PbN3Cl (P21/m) (+0.8% uniaxial strain along [001]) was studied in hybrid DFT (HSE06), where its theoretical direct band gap equals 3.860 eV. CaPd3ZnAl (P2/m) was studied in DFT (r2SCAN), where its ΔHf equals -0.75 eV atom⁻¹. Within DFT-PBEsol, Sr2TiO3F2 (P4/nmm) is found to have a lowest optical phonon frequency at Γ (imaginary shown as negative) of 51.12 1/cm, a mean clamped-ion dielectric constant of 3.695, a long-wavelength index of refraction (isotropic average) of 1.922 and a refractive index difference ne − no of -0.169. Al3N2As (P3m1) was studied in hybrid DFT (HSE06), where its ΔHf equals -0.77 eV atom⁻¹. beta-Ga2Se3 (Cc) was studied in DFT (LDA), where its volume per atom equals 23.6 Å^3/atom. As measured, it has a volume of 24.56 Å³/atom (diffraction). Within hybrid DFT (HSE06), Pd3Pt5 (Amm2) is found to have a ΔHf of 0.02 eV atom⁻¹. Within PET-OMAD-S (machine-learned potential), scheelite-type ZrGeO4 (at 15 GPa) is found to have a Hill shear modulus of 98.43 GPa, an E_Hill of 264.6 GPa, an elastic tensor component C11 of 475.1 GPa, an elastic tensor component C12 of 225.7 GPa, an elastic tensor component C13 of 184.4 GPa and an elastic tensor component C33 of 419.5 GPa. TaNb3C3 (R3m) was studied in DFT-PBEsol, where its ΔHf equals -0.61 eV atom⁻¹. Within PBEsol+D3(BJ), Cs2Al2P2S (C2/m) (-1% biaxial strain in the (001) plane) is found to have a theoretical electronic band gap of 1.61 eV. LaPbO (P4/nmm) was studied in DFT (r2SCAN), where its length of lattice vector a equals 4.158 Å, its length of lattice vector c equals 8.422 Å, its density equals 8.259 g/cm3, its mean nearest-neighbour (NN) spacing equals 2.668 Å and its average nearest-neighbor distance around Pb (CN = 4) equals 3.228 Å. NaLiSrBr4 (Cm) was studied in PET-OMAD-S (machine-learned potential) (remark: doubtful: the cell and its end members may not have kept one structure), where its excess enthalpy over a mechanical mixture of C2/m Li2SrBr4 and C2/m Na2SrBr4 equals 8.556 meV atom⁻¹. Within SevenNet-l3i5 (machine-learned potential), ordered Mg0.5Cd0.5CuO2 (R3m) is found to have a lowest optical phonon frequency at Γ (imaginary shown as negative) of 33.98 1/cm.